Computed values

With HSE06, we obtain for ZrRh2Li (#123) (+2.4% shear strain between [110] and [001]) a computed band gap of 0.00 eV.

Calculations on Sc4InGaN6 (P2/m) with TPSSh yield a computed band gap of 1.64 eV.

With GW (G0W0@HSE06), we obtain for clausthalite (lead(II) selenide) (+4.5% shear strain between [110] and [001]) a computed band gap of 0.61 eV. Experimentally, unstrained PbSe (Fm-3m) has a band gap of 0.27 eV (approximate).

Calculations on MgCdZn2Se4 (#25) with LDA yield a computed band gap of 1.02 eV.

With r2SCAN, we obtain for tetragonal germanium arsenide a computed band gap of 0.00 eV. Experimentally, GeAs (monoclinic layered, C2/m) has a band gap of 0.8 eV (single crystal, 77 K, scanning tunnelling spectroscopy).

With GW (G0W0@r2SCAN), we obtain for K2Cd2OSe2 (#12) (+3% biaxial strain in the (010) plane, other dimensions held) a computed band gap of 2.43 eV.

With TASK, we obtain for HgZnSe2 (#31) a computed band gap of 1.02 eV.

With DD-r2SCANH, we obtain for Zn8SeTe7 (P3m1) (-1% biaxial strain in the (10-10) plane) a computed band gap of 1.89 eV.

With PBEsol+SOC, we obtain for SrCoS2O8 (#12) a computed band gap of 0.33 eV.

With DD-RSH-CAM, we obtain for LiKSO4 (I-4) a computed band gap of 10.86 eV.

With MS2, we obtain for ZrVAl2 (#139) a computed band gap of 0.00 eV.

Calculations on Zr5V (#12) with HSE06 yield a computed band gap of 0.00 eV.

With HSE12s, we obtain for InGa5Sb6 (#156) (-2% biaxial strain in the (10-10) plane) a computed band gap of 0.28 eV.

With PBEsol+DMFT, we obtain for Pd2AgAs (#225) (on the lattice of Pd2AgSb) a computed band gap of 0.00 eV.

With RS-DDH+SOC, we obtain for K2Li2TiSe4 (#21) (on the lattice of K2Li2TiTe4) a computed band gap of 3.95 eV.

With HSE06, we obtain for NaAu3ZrTe4 (#215) a computed band gap of 1.35 eV.

With PBE0, we obtain for InGa4Sb5 (R3m) a computed band gap of 0.99 eV.

Calculations on Rb2HfCl2I4 (#12) with r2SCAN yield a computed band gap of 2.70 eV.

Calculations on rutile GeO2 (P42/mnm) (+3% shear strain between [001] and [110]) with PBEsol yield a computed band gap of 1.56 eV. As measured, unstrained GeO2 (rutile, P42/mnm) has a band gap of 4.68 eV (10 K, optical absorption).

Calculations on Sn2Ge2PAs3 (#5) with HSE06 yield a computed band gap of 0.00 eV.

With r2SCAN+SOC, we obtain for TiVGe (P4/nmm) (+2.4% shear strain between [001] and [110]) a computed band gap of 0.00 eV.

Calculations on InSi (Cmcm) with r2SCAN-L yield a computed band gap of 0.00 eV.

Calculations on ZrGe2S2Se4 (#5) with PBEsol yield a computed band gap of 0.00 eV.

Calculations on BaCdOPo (#186) (+1.5% biaxial strain in the (10-10) plane) with DD-RSH-CAM (remark: doubtful: the k-mesh, or the interpolation on it, may be too coarse) yield a computed band gap of 1.40 eV.